First-principles data

Experiment gives Fe5Eu3O12 (Ia-3d) a = 12.52 Å (garnet, 298 K). Calculations on EuIG (Fe$_5$Eu$_3$O$_{12}$) with r2SCAN+U yield a unit-cell edge length a of 12.519 Å.

Experimentally, ZnSeO3 (Pbca) has a = 6.225, b = 11.976, c = 7.188 Å (diffraction, on the paper's own axes). Calculations on ZnSeO$_3$ (space group No. 61) with optB86b-vdW yield a unit-cell edge length a of 6.232 Å, a b of 12.068 Å and a c lattice constant of 7.139 Å.

In experiments on WCaO4 (I41/a), a = 5.257, c = 11.372 Å (scheelite). With revTPSS, we obtain for scheelite-type WCaO$_4$ a unit-cell edge length a of 5.257 Å and a c lattice constant of 11.341 Å.

Experiment gives Pt2Er (Fd-3m) a = 7.575 Å (diffraction). Calculations on Pt$_2$Er Laves phase with SCAN yield a unit-cell edge length a of 7.526 Å.

Experimentally, Sc2CdS4 (Fd-3m) has a = 10.733 Å (spinel). With revPBE, we obtain for Sc$_2$CdS$_4$ thiospinel a unit-cell edge length a of 10.909 Å.

When ZnCr2O4 (Fd-3m) is measured, a = 8.33 Å (H1_1 (spinel type), diffraction). Calculations on ZnCr2O4 (space group Fd-3m) with vdW-DF2 yield a unit-cell edge length a of 8.538 Å.

Experiment gives AuSn (P63/mmc) a = 4.32 Å (NiAs type). With RPBE, we obtain for delta-AuSn (space group P63/mmc) a unit-cell edge length a of 4.461 Å and a c lattice constant of 5.721 Å.

Experimentally, Sn2ZnSr2OS6 (P-421m) has a = 9.664, c = 6.33 Å (tetragonal). Calculations on Sn$_2$ZnSr$_2$OS$_6$ (space group No. 113) with RPBE yield a unit-cell edge length a of 9.922 Å and a c lattice constant of 6.534 Å.

Experimentally, SnVRh2 (I4/mmm) has a = 4.062, c = 7.291 Å (diffraction). With SCAN, we obtain for SnVRh$_2$ (space group No. 139) a unit-cell edge length a of 4.087 Å and a c lattice constant of 7.199 Å.

When GeS2 (P21/c) is measured, a = 6.695, b = 16.037, c = 11.423 Å (monoclinic layered, single crystal, 300 K, single-crystal X-ray diffraction, on the paper's own axes). Calculations on beta-GeS2 (space group P21/c) with LAK yield a unit-cell edge length a of 6.851 Å, a b of 16.422 Å, a c lattice constant of 11.693 Å and a crystallographic angle β of 91.21 deg.

Experiment gives LaBr3 (P63/m) a = 7.97, c = 4.51 Å (Y(OH)3 type). With r2SCAN meta-GGA, we obtain for hexagonal LaBr$_3$ a unit-cell edge length a of 8.075 Å and a c lattice constant of 4.511 Å.

In experiments on PbBrF (P4/nmm), a = 4.18, c = 7.59 Å (PbFCl type). With DFT (PBEsol), we obtain for matlockite-type PbBrF a unit-cell edge length a of 4.146 Å and a c lattice constant of 7.557 Å.

Measurements on TmAs (Fm-3m) find a = 5.719 Å (NaCl structure). With r2SCAN+D3, we obtain for NaCl-type TmAs a unit-cell edge length a of 5.686 Å.

With DFT (PBEsol), we obtain for LuCd4O(BO3)3 (space group Cm) a unit-cell edge length a of 7.893 Å, a b of 15.670 Å, a c lattice constant of 3.440 Å and a crystallographic angle β of 99.56 deg.

When BaGd2CuO5 (Pnma) is measured, a = 12.321, b = 5.724, c = 7.226 Å (diffraction, on the paper's own axes). With r2SCAN+D4, we obtain for BaGd2CuO5 (space group Pnma) a unit-cell edge length a of 12.253 Å, a b of 5.709 Å and a c lattice constant of 7.213 Å.

Experiment gives CsAu (Pm-3m) a = 4.263 Å (CsCl type). With HSE06+D3, we obtain for CsCl-type CsAu (space group Pm-3m) a unit-cell edge length a of 4.169 Å.